Computed values

## ZnAl2Se2Te2 (space group C2)
DFT (r2SCAN) results
remark: doubtful: it includes the strain energy of another functional's geometry
E_f: -0.8 eV/atom

## trigonal BaCd₂Sb₂ (space group P-3m1)
revTPSS results
density of states within about 0.2 eV of the Fermi energy: 0.030 states/eV per atom

## beta-elemental tin (space group I4₁/amd), -0.8% uniaxial deformation along [110]
PBE+D3(BJ) results
atomic volume: 27 A^3/atom
experimental value: unstrained Sn (I41/amd): volume 27.06 Å³/atom (298 K, diffraction)

## orthorhombic WMo₃S₈ (space group Pmm2), (001) plane strained biaxially by +1.6%
PBE+D3(BJ) results
computed energy gap: 0.9 eV

## hexagonal BiTaC₂ (space group P6₃mc), using the BiVC₂ cell parameters
r2SCAN+D3(BJ) results
average nearest-neighbour interatomic distance: 2.083 Å
mean bond length between the Ta site and its 4 nearest neighbours: 2.023 Å

## rhombohedral In₃GaAs₂Sb₂ (space group R3m)
PET-OMat-S (machine-learned potential) results
lowest q = 0 optical phonon frequency ν_opt (minus sign if imaginary): 29.95 cm-1

## tetragonal Mn₆AuAlC₂ (space group P4/mmm)
DFT (r2SCAN) results
remark: doubtful
E_f: -0.2 eV/atom

## Sn₂Ge₂SeTe₃, isolated sheet, in-plane ε_xx = ε_yy = -0.8%
r2SCAN+rVV10 results
remark: doubtful
valence band maximum below the vacuum level: 3.8 eV

## cubic Zn₄TeSe₃ (space group P-43m)
PBEsol+D3(BJ) results
atomic volume: 23 A^3/atom

## orthorhombic CsLaSi₄ (space group Pmmm)
DFT (PBEsol) results
ρ_calc: 3.928 g/cm³
average nearest-neighbour interatomic distance: 2.703 Å
lattice parameter a: 3.925 Å
lattice parameter b: 4.414 Å
unit cell dimension c: 9.375 Å
mean bond length between the Cs site and its 14 nearest neighbours: 3.874 Å

## ilmenite-type zinc metatitanate
GW (G0W0 from PBE) results
computed energy gap: 4.8 eV
experimental value: band gap 3.1 eV

## Ge2CO6 (space group C222)
DFT (PBEsol) results
computed energy gap: 3.5 eV

## B2 MgLi
DFT (PBEsol) results
ρ_calc: 1.300 g/cm³
average nearest-neighbour interatomic distance: 2.959 Å
lattice parameter a: 3.417 Å
mean bond length between the Li site and its 8 nearest neighbours: 2.959 Å

## CoPdNi2 (space group C2/m), -1% uniaxial strain along [100]
PET-OMat-S (machine-learned potential) results
atomic volume: 12 A^3/atom

## rhombohedral MgZnSnGeO₆ (space group R3)
DFT (LDA) results
remark: doubtful: it includes the strain energy of another functional's geometry
E_f: -2.1 eV/atom

## NaGdTi2O6 (space group Pmn21)
PBE+U results
atomic volume: 11 A^3/atom

## monoclinic SnZn₃O₄ (space group C2/m)
SevenNet-l3i5 (machine-learned potential) results
bulk modulus B: 81 GPa

## cubic LiBaF₃ (barium lithium fluoride) (space group Pm-3m)
DFT (PBEsol) results
lattice parameter a: 3.970 Å
ρ_calc: 5.342 g/cm³
average nearest-neighbour interatomic distance: 2.149 Å
experimental value: a = 3.996 Å (inverse cubic perovskite, X-ray powder diffraction), density 5.2 g/cm³

## hexagonal W₂SbP₂ (space group P6₃/mmc)
r2SCAN+rVV10 results
density of states within about 0.2 eV of the Fermi energy: 0.649 states/eV per atom

## orthorhombic In₄AlP₂Sb₃ (space group Imm2), biaxially strained by +1% in the (001) plane, cell otherwise fixed
PBE0 results
computed minimum direct band gap: 1.095 eV

## orthorhombic Ga₃AlSb₄ (space group Amm2), -1% uniaxial deformation along [010]
DFT (PBE) results
atomic volume: 30 A^3/atom

## cubic Na₃GaF₆ (sodium hexafluorogallate) (space group Fm-3m), using the Na₃InF₆ cell parameters
hybrid DFT (HSE06) results
computed energy gap: 7.3 eV

## vacancy-ordered layered perovskite caesium bismuth bromide
DFT (r2SCAN) results
atomic volume: 40 A^3/atom
experimental value: volume 38.79 Å³/atom (diffraction)

## rhombohedral Tl₃AsSe₃ (thallium arsenic selenide) (space group R3m), [1-100], [11-20] shear strain component = +2.25%
GLLB-SC results
computed energy gap: 1.2 eV
experimental value: unstrained Tl3AsSe3 (R3m): band gap 1.3 eV

## orthorhombic Zr₂HfTaGe₄ (space group Pmmm)
optB88-vdW results
density of states within about 0.2 eV of the Fermi energy: 0.442 states/eV per atom

## monoclinic YAl₄N₅ (space group C2/m)
MACE-MPA-0 (machine-learned potential) results
remark: without LO-TO splitting
highest Γ-point phonon frequency: 723 cm-1

## tetragonal Pb₂ZrTiO₆ (lead zirconate titanate 50/50) (space group P4mm), (100) plane strained biaxially by -1%
rev-vdW-DF2 results
atomic volume: 14 A^3/atom

## orthorhombic PtNi₃ (space group Pmmm), +2.4% uniaxial deformation along [010]
DFT (PBEsol) results
atomic volume: 12 A^3/atom

## Ag (elemental silver), +3.6% [110] uniaxial strain, lateral dimensions fixed
DFT (PBE) results
remark: doubtful
E_strain: 8.847 meV per atom

## triclinic PtSSe (space group P1)
PBE+D3(BJ) results
ρ_calc: 9.078 g/cm³
average nearest-neighbour interatomic distance: 2.435 Å
lattice parameter a: 6.035 Å
lattice parameter b: 6.041 Å
unit cell dimension c: 7.346 Å

## TiTaC2 (space group P4/mmm), -1% uniaxial strain along [100]
DFT (PBEsol) results
remark: without LO-TO splitting
highest Γ-point phonon frequency: 639 cm-1

## rhombohedral Al₂AsP (space group R3m)
DFT (PBEsol) results
c13: 42.16 GPa
c33: 153.3 GPa
c44: 37.41 GPa